{"compound": "Ru4Ir(10-11) surface", "space_group": "R-3m", "system": "4.6 Å film", "method": "DFT-LDA", "density of states within about 0.2 eV of the Fermi energy [states/eV per atom]": 1.262}
{"compound": "CsCl-type ruthenium aluminide", "system": "Au substitutional on Al, 1 in 16", "method": "r2SCAN meta-GGA", "cell length a [Å]": 2.994, "avg. dopant–NN distance (8 neighbors) [Å]": 2.615, "relative change in volume per atom [%]": 1.208}
{"compound": "Ni3In(0001) surface", "space_group": "P6_3/mmc", "system": "4.2 Å film", "method": "PBEsol+DMFT", "theoretical band gap [eV]": 0.00, "observed": "bulk Ni3In (P63/mmc): band gap 0 eV (a metal, no gap)"}
{"compound": "MgO8Cl2", "space_group": "P2_1/c", "method": "DD-PBE0", "theoretical widest band gap in the vicinity of the Fermi level [eV]": 10.81, "theoretical energy gap between occupied and unoccupied states [eV]": 10.81}
{"compound": "ZnN6", "space_group": "P1", "system": "C substituting for N (site 5 of 8), 1 in 24", "method": "HSE06 hybrid DFT", "theoretical widest band gap in the vicinity of the Fermi level [eV]": 2.541, "theoretical energy gap between occupied and unoccupied states [eV]": 2.183, "M_tot per cell [Bohr magnetons]": 1, "max. atomic spin moment ms [Bohr magnetons]": 0.307}
{"compound": "ordered K1.5Na0.5CuAs", "space_group": "Pm", "system": "neutral vacancy on the Na sublattice, 32-atom cell", "method": "r2SCAN meta-GGA", "average displacement of first-nearest-neighbor atoms away from the defect site [Å]": -0.015, "maximum displacement of a host atom from its unrelaxed position [Å]": 0.716}
{"compound": "Ti3AsSe3", "space_group": "P63/m", "system": "(0001) surface, 8.8 Å film", "method": "TM", "density of states within about 0.2 eV of the Fermi energy [states/eV per atom]": 1.083}
{"compound": "Sr4RhAg", "space_group": "C2/c", "method": "optB88-vdW", "remark": "doubtful: it includes the strain energy of another functional's geometry", "heat of formation [eV per atom]": -0.34}
{"compound": "SrCu2Sn", "space_group": "P63/mmc", "method": "rev-vdW-DF2", "density of states within about 0.2 eV of the Fermi energy [states/eV per atom]": 0.387, "polycrystalline shear modulus in the Voigt-Reuss-Hill approximation [GPa]": 22.17, "polycrystalline Young's modulus (Hill) [GPa]": 57.93, "c11 [GPa]": 106.1, "c12 [GPa]": 60.42, "c13 [GPa]": 18.51}
{"compound": "BaSr4Zn", "space_group": "P4/mmm", "system": "Ga substitutional on Zn, 1 in 4", "method": "BEEF-vdW", "density of states within about 0.4 eV of the Fermi energy [states/eV per atom]": 1.222}
{"compound": "ordered Cd0.25Zn0.75S0.5Te0.5", "space_group": "Pm", "system": "neutral Zn on the S site (next to 1 Cd and 3 Zn), 32-atom cell, from the pure elements", "method": "r2SCAN meta-GGA", "formation energy E_f [eV]": 4.06}
{"compound": "Ba2SrS3", "space_group": "Immm", "method": "vdW-DF3-opt2", "harmonic mean of the directional hole effective masses [mₑ]": 0.544}
{"compound": "Heusler Co2MnGa", "space_group": "Fm-3m", "system": "Si substituting for Mn, 1 in 8", "method": "r2SCAN meta-GGA", "substitutional energy [eV]": -0.54}
{"compound": "Y4C5", "space_group": "Pbam", "system": "Ge substitutional on C (site 3 of 3), 1 in 20", "method": "HSE06 hybrid DFT", "density of states within about 0.4 eV of the Fermi energy [states/eV per atom]": 0.234}
{"compound": "MnFe2CoNi2(110) surface", "space_group": "P4/mmm", "system": "6.9 Å film", "method": "DFT (PBEsol)", "surface energy per unit area [J m-2]": 2.64}
{"compound": "Pt2CuAl", "space_group": "P4/mmm", "method": "rev-vdW-DF2", "density of states within about 0.4 eV of the Fermi energy [states/eV per atom]": 0.216}
{"compound": "Co2Hf3Si4", "space_group": "C2/m", "method": "PET-OMat-S (machine-learned potential)", "mean atomic volume [Å3/atom]": 15.1}
{"compound": "ordered W0.6Mo0.4SSe", "space_group": "Cm", "system": "sheet, 2 layers", "method": "r2SCAN-L", "remark": "doubtful", "E_vac − E_VBM [eV]": 5.09}
{"compound": "MnCo3(11-20) surface", "space_group": "P-6m2", "system": "4.9 Å film", "method": "DFT (PBEsol)", "remark": "doubtful: the cells may differ in a second way, such as a distortion that only some of them made, so their differences needn't come from the stated change", "surface energy per unit area [J m-2]": 3.18}
{"compound": "GaAl3PSb3", "space_group": "R3m", "system": "(11-20) surface, 4.2 Å film", "method": "DFT (PBEsol)", "conduction band minimum below the vacuum level [eV]": 3.81}
{"compound": "Ti5Co4Cu", "space_group": "P4/mmm", "method": "PET-OMat-S (machine-learned potential)", "heat of formation [eV per atom]": -0.33}
{"compound": "YSc7N8", "space_group": "Pmmm", "system": "Ti substituting for Sc (site 3 of 4), 1 in 14", "method": "MACE-MPA-0 (machine-learned potential)", "substitutional energy [eV]": 0.35}
{"compound": "La2Au6Al(11-20) surface", "space_group": "P-3m1", "system": "12.5 Å film", "method": "WC", "vacuum work function [eV]": 4.21}
{"compound": "V2W3C2N3", "space_group": "P3m1", "system": "Sb substituting for W (site 3 of 3), 1 in 12", "method": "DFT (PBEsol)", "substitutional energy [eV]": 5.98}
{"compound": "Mn4Al13Si4", "space_group": "I-4m2", "system": "Cu substitutional on Mn, 1 in 8", "method": "HSE06 hybrid DFT", "density of states within about 0.4 eV of the Fermi energy [states/eV per atom]": 0.311, "spin polarization P close to the Fermi level [%]": 10.13, "M_tot per cell [Bohr magnetons]": 18.13, "max. atomic spin moment ms [Bohr magnetons]": 3.116}
{"compound": "Rb2TeO2F4", "system": "(110) film, about 10 Å thick ({10-10} on the underlying hexagonal axes), with Cs for the outermost Rb", "method": "HSE06 hybrid DFT", "E_vac − E_VBM [eV]": 6.69}
{"compound": "TiPd2Zn", "space_group": "I4/mmm", "system": "vanadium substitutional on Ti, 1 in 8", "method": "HSE06 hybrid DFT", "remark": "doubtful: it includes the strain energy of another functional's geometry", "substitutional energy [eV]": 0.24}
{"compound": "MoRu6(100) surface", "space_group": "C2/m", "system": "8.4 Å film", "method": "r2SCAN meta-GGA", "surface energy per unit area [J m-2]": 3.12}
{"compound": "Ti3Pd5", "space_group": "P4/mmm", "system": "Cd substitutional on Ti (next to 9 Pd and 5 Ti), 16.7% Cd", "method": "DFT (PBEsol)", "density of states within about 0.4 eV of the Fermi energy [states/eV per atom]": 0.689}
{"compound": "CaOCl", "space_group": "C2/m", "method": "HISS", "theoretical minimum direct energy gap [eV]": 6.481, "harmonic mean of the directional hole effective masses [mₑ]": 2.205}
{"compound": "RhPt4Cu7", "space_group": "P-3m1", "method": "WC", "density of states within about 0.4 eV of the Fermi energy [states/eV per atom]": 0.572}
{"compound": "AuAg2InSn", "space_group": "Fmm2", "method": "vdW-DF3-opt2", "remark": "doubtful: it includes the strain energy of another functional's geometry", "mixing enthalpy with respect to I4mm AuAg2In2 and I4mm AuAg2Sn2 [meV atom⁻¹]": 13.48}